Calculated properties

| Compound | Space group | System | measured | Theory | Remark | Result |
|---|---|---|---|---|---|---|
| La2PdGe2 | C2/m | - | - | WC | - | density of states within about 0.4 eV of the Fermi energy 0.642 states/eV per atom |
| ScCu2O4 | I41/a | neutral Sc vacancy, 28-atom cell | - | r2SCAN meta-GGA | - | density of states within about 0.4 eV of the Fermi energy 0.300 states/eV per atom; spin polarization around the Fermi energy 8.12 %; total magnetization of the cell 0.270 μB; highest spin magnetic moment among all atomic sites 0.054 μB |
| TaCu2 | P6/mmm, No. 191 | zirconium incorporated on the tantalum sublattice (ZrTa), on 1 of 12 sublattice sites | - | HSE06 hybrid DFT | - | density of states within about 0.4 eV of the Fermi energy 0.210 states/eV per atom |
| Cr3PdN | Pm-3m, No. 221 | oxygen incorporated on the nitrogen sublattice (ON), dopant: O, 12.5% | - | vdW-DF2 | not the ground state; doubtful | density of states within about 0.4 eV of the Fermi energy 1.261 states/eV per atom |
| NiCuAl3 | R3m, No. 160 | neutral aluminum vacancy defect (VAl) (next to 6 Al, 3 Cu and 3 Ni), 35-atom supercell | - | r2SCAN meta-GGA | - | density of states within about 0.4 eV of the Fermi energy 0.378 states/eV per atom |
| Sc6Sb3AsSe2 | C2/m | - | - | r²SCAN+D3(BJ) | - | density of states within about 0.4 eV of the Fermi energy 0.384 states/eV per atom |
| SrAu2Ga2 | P4/nmm, No. 129 | neutral interstitial carbon (C_{i}), 30-atom supercell | - | BEEF-vdW | - | density of states within about 0.4 eV of the Fermi energy 0.403 states/eV per atom |
| Sc2Rh4Cu2B | I4/mmm, No. 139 | gallium incorporated on the boron sublattice (GaB), on 1 of 4 sublattice sites | - | r2SCAN meta-GGA | - | density of states within about 0.4 eV of the Fermi energy 0.353 states/eV per atom |
| L12 Pt3In | Pm-3m | - | - | HSE12s | - | density of states within about 0.4 eV of the Fermi energy 0.570 states/eV per atom |
| BaRh6Si4 | P-6m2, No. 187 | - | - | r²SCAN+SOC | - | density of states within about 0.4 eV of the Fermi energy 0.343 states/eV per atom |
| Ca3Mg7Ag4 | C2/m, No. 12 | zinc incorporated on the magnesium sublattice (ZnMg) (site 4 of 4), on 1 of 21 sublattice sites | - | GGA-PBEsol | - | density of states within about 0.4 eV of the Fermi energy 0.526 states/eV per atom |
| CaZnF5 | C2/c, No. 15 | mercury incorporated on the zinc sublattice (HgZn), on 1 of 4 sublattice sites | - | AM05 | - | density of states within about 0.4 eV of the Fermi energy 0.743 states/eV per atom |
| Ti4CSb2P | P-3m1, No. 164 | germanium incorporated on the antimony sublattice (GeSb), on 1 of 8 sublattice sites | - | r2SCAN meta-GGA | - | density of states within about 0.4 eV of the Fermi energy 0.601 states/eV per atom |
| BaCaPt2Ga2 | P-3m1, No. 164 | magnesium incorporated on the calcium sublattice (MgCa), on 1 of 4 sublattice sites | - | r²SCAN+rVV10 | - | density of states within about 0.4 eV of the Fermi energy 0.539 states/eV per atom |
| HfTa5C5 | C2/m, No. 12 | - | - | r²SCAN+SOC | - | density of states within about 0.4 eV of the Fermi energy 0.300 states/eV per atom |
| Y4PtAl3 | Pmm2, No. 25 | neutral yttrium vacancy defect (VY) (next to 6 Al and 1 Pt), 32-atom supercell | - | r²SCAN-L | - | density of states within about 0.4 eV of the Fermi energy 0.823 states/eV per atom |
| Sc4RhNi2Zn | R-3m | - | - | DFT-LDA | - | density of states within about 0.4 eV of the Fermi energy 0.701 states/eV per atom |
| G-phase Ti6Co7Al16 | - | manganese incorporated on the cobalt sublattice (MnCo) (site 1 of 2), on 1 of 7 sublattice sites | - | AM05 | - | density of states within about 0.4 eV of the Fermi energy 0.835 states/eV per atom; spin polarization around the Fermi energy -4.57 %; total magnetization of the cell 1.434 μB; highest spin magnetic moment among all atomic sites 0.853 μB |
| manganese ditelluride (MnTe2) | Cmcm, No. 63 | - | MnTe2 (Pa-3): ordered moment 4.28 μB (for Mn, at 4 K) | DFT-LDA | - | density of states within about 0.4 eV of the Fermi energy 0.474 states/eV per atom; highest spin magnetic moment among all atomic sites 2.969 μB |
| Y3VPd12 | P4/mmm, No. 123 | neutral yttrium vacancy defect (Va_{Y}) (site 1 of 2), 32-atom supercell | - | GGA-PBEsol | - | density of states within about 0.4 eV of the Fermi energy 0.764 states/eV per atom |
| GdNiP | P63/mmc | Co substituting for Ni, 1 in 12 | - | GGA-PBEsol | - | density of states within about 0.4 eV of the Fermi energy 0.524 states/eV per atom; spin polarization around the Fermi energy 10.56 %; total magnetization of the cell 85.62 μB; highest spin magnetic moment among all atomic sites 7.018 μB |
| Co4Pt3Pd | P4/mmm, No. 123 | iridium incorporated on the platinum sublattice (IrPt) (site 1 of 2), dopant: Ir, 16.7% | - | vdW-DF2 | - | density of states within about 0.4 eV of the Fermi energy 1.225 states/eV per atom; spin polarization around the Fermi energy -48.90 %; total magnetization of the cell 17.34 μB; highest spin magnetic moment among all atomic sites 1.828 μB |
| HfPd4In3 | I4/mmm, No. 139 | neutral indium antisite on the palladium site (InPd), 32-atom supercell | - | r²SCAN+SOC | - | density of states within about 0.4 eV of the Fermi energy 0.327 states/eV per atom |
| Ti3Nb2CN4 | C2/m | Hf substituting for Ti (next to 2 C and 4 N), 16.7% Hf | - | r2SCAN meta-GGA | doubtful: the cells may differ in a second way, such as a distortion that only some of them made, so their differences needn't come from the stated change | density of states within about 0.4 eV of the Fermi energy 0.335 states/eV per atom |
| La3Y2Sn3 | P6_3/mcm, No. 193 | - | - | GGA-PBEsol | - | density of states within about 0.4 eV of the Fermi energy 1.018 states/eV per atom |
| chi-WCo3 | - | aluminum incorporated on the cobalt sublattice (AlCo), on 1 of 18 sublattice sites | - | GGA-PBEsol | - | density of states within about 0.4 eV of the Fermi energy 0.826 states/eV per atom; total magnetization of the cell 0.000 μB; highest spin magnetic moment among all atomic sites 0.000 μB |
| ScPd14Ag | P4/mmm, No. 123 | - | - | optB88-vdW | - | density of states within about 0.4 eV of the Fermi energy 1.224 states/eV per atom |
| Y4PSe2S | P2/m, No. 10 | chlorine incorporated on the sulfur sublattice (ClS), on 1 of 4 sublattice sites | - | BEEF-vdW | - | density of states within about 0.4 eV of the Fermi energy 0.404 states/eV per atom |
| YPd6Ga4 | P-6m2, No. 187 | neutral yttrium antisite on the palladium site (YPd) (4-fold site), 33-atom supercell | - | GGA-PBEsol | - | density of states within about 0.4 eV of the Fermi energy 0.404 states/eV per atom |
| NbPt3 | I4/mmm, No. 139 | neutral platinum vacancy defect (VPt) (site 1 of 2), 36-atom supercell | - | r2SCAN meta-GGA | - | density of states within about 0.4 eV of the Fermi energy 0.511 states/eV per atom |
| ordered SnS1.5Te0.5 | Pm, No. 6 | bismuth incorporated on the tin sublattice (BiSn) (site 2 of 4), on 1 of 8 sublattice sites | - | r²SCAN+D3(BJ) | - | density of states within about 0.4 eV of the Fermi energy 0.192 states/eV per atom |
| Rh3Cu | C2/m, No. 12 | neutral interstitial oxygen (O_{i}), 32-atom supercell | - | optPBE-vdW | - | density of states within about 0.4 eV of the Fermi energy 1.315 states/eV per atom |